DFT results

monoclinic Ca3WO6 (tricalcium tungstate) in C2/m was studied in HSE06+BSE, where its binding energy of the lowest Q = 0 exciton equals 1.157 eV, its E_opt (first bright exciton) equals 4.042 eV and its n_BSE(589 nm) equals 2.176.
Within HSE, rhombohedral In3Al2NSb4 in R3m is found to have a density of states N(E) averaged over approximately EF ± 0.2 eV of 0.097 states/eV per atom.
As measured, unstrained InNbO4 (P2/c) has a highest zone-centre phonon of 817 cm⁻¹ (powder, Raman spectroscopy). InNbO4 in P2/c (+3% shear strain between [100] and [010]) was studied in PET-MAD-S 1.6 (machine-learned potential) (remark: without LO-TO splitting), where its ω_max(Γ) equals 782 1/cm.
monoclinic SnBr2 (stannous bromide) in C2/m was studied in rVV10, where its lowest q = 0 optical phonon frequency ν_opt (minus sign if imaginary) equals 24.50 1/cm.
Within SevenNet-0 (machine-learned potential), rhombohedral Na2PdO2 in R-3m (remark: doubtful: it relaxed to a cell whose proportions differ from the given one's by over 8%) is found to have a volume of 19.0 Å3/atom.
monoclinic TiMoReS6 in Cm (under 1.5 GPa pressure) was studied in HSE06+D3(BJ), where its computed band gap equals 0.00 eV.
Within GGA-PBEsol, orthorhombic Au2GeSSe2 in Cmc21 is found to have a computed band gap of 0.53 eV.
tetragonal CuRhAl2 in P4/mmm was studied in GGA-PBEsol (remark: doubtful: the cell and its end members may not have kept one structure), where its ΔE_mix vs. Pm-3m RhAl and Pm-3m CuAl equals -23.20 meV atom⁻¹.